Calculated properties

monoclinic Rb1 Sc5 Se4 Te4 in #8, +1.2% isotropic strain within the (001) plane by DFT-PBEsol => calculated smallest direct gap 0.582 eV
monoclinic C₆H₉NO₄S in #14 by evGW0@r²SCAN => calculated smallest direct gap 6.576 eV
ferroelectric orthorhombic ZrO₂, shear strain of +1.5% between the [010] and [100] directions by DFT-HSE06 => calculated smallest direct gap 5.700 eV, hole mass (harmonic mean over directions) 1.878 m_e, energy relative to the unstrained cell 0.989 meV/atom, shear stress 1.866 GPa; vs expt.: unstrained ZrO2 (monoclinic, P21/c): smallest direct gap = 5.3 eV (electron energy loss spectroscopy)
β-CuCNS in R3m, -3% biaxial strain in the (10-10) plane by WC => calculated smallest direct gap 2.310 eV; vs expt.: CuCNS (rhombohedral beta-CuCNS, R3m): smallest direct gap = 3.84 eV (film, UV-vis absorption)
stannite BeCu₂SnS₄ by DFT-HSE06 => calculated smallest direct gap 1.206 eV
trigonal S4 Se4 Ti1 Zr3 in #156, -0.5% strain applied along the [11̄00] axis by HSEsol => calculated smallest direct gap 0.910 eV
monoclinic Br6 Cd3 Hf1 Se2 in #14 by DFT-HSE06 => calculated smallest direct gap 3.324 eV
Al2B4NAs5 in Cm by rSCAN => calculated smallest direct gap 0.388 eV
orthorhombic Al1 As1 Ga1 P1 in #25, +2.25% isotropic strain within the (100) plane by DD-RSH-CAM => calculated smallest direct gap 1.993 eV
tetragonal As1 B4 P3 in #121, -3% uniaxial deformation along [001], cell otherwise fixed by DD-RSH-CAM => calculated smallest direct gap 1.551 eV
triclinic C₁₀H₁₆N₂O₂ in #2, under 1.5 GPa pressure by evGW@r²SCAN => calculated smallest direct gap 5.876 eV
cubic H6 Mg2 Ru1 in #225, under 6 GPa pressure by DFT-HSE06 => calculated smallest direct gap 4.641 eV
monoclinic As4 S3 Se2 in #15, -2.4% strain applied along the [100] axis by HSE06+D3(BJ) => calculated smallest direct gap 1.474 eV, median energy of the optical transitions 4.628 eV
triclinic C₄H₆Cl₁₀Ge₄ in #2, -0.5% strain applied along the [010] axis by HSE06+D3 => calculated smallest direct gap 5.394 eV, energy relative to the unstrained cell 0.085 meV/atom, uniaxial stress, positive in tension -0.065 GPa
zincblende AlN, under 3 GPa pressure by DFT-PBEsol => calculated smallest direct gap 4.155 eV; vs expt.: AlN (F-43m): smallest direct gap = 5.93 eV (film, spectroscopic ellipsometry)
monoclinic Al1 B1 N2 in #12 by rev-vdW-DF2 => calculated smallest direct gap 2.972 eV